compound, symmetry, method, volume per atom [Å³/atom], expt.
SrLu2S4, Fd-3m, DFT (PBEsol), 26, -
Li3PO4, P-43m, DFT-LDA, 15, Li3PO4 (Pnma): volume = 9.93 Å³/atom (diffraction)